Calculated properties

K2MnGeF6 [R-3], spins 120° spiral by HSE06 => magnetic moment 0.0 Bohr magnetons per atom
Fe2Co2Cu5Au3 [Cm] by HISS => magnetic moment 0.9 Bohr magnetons per atom
PuSi [Fm-3m] by GAM (remark: not the ground state) => magnetic moment 2.9 Bohr magnetons per atom; vs experimental value: PuSi (Pnma): saturation moment per atom = 0.165 μB (saturation magnetisation)
ordered Mn2CoSi0.5Ge0.5 [P-4m2] by PBEsol => magnetic moment 0.8 Bohr magnetons per atom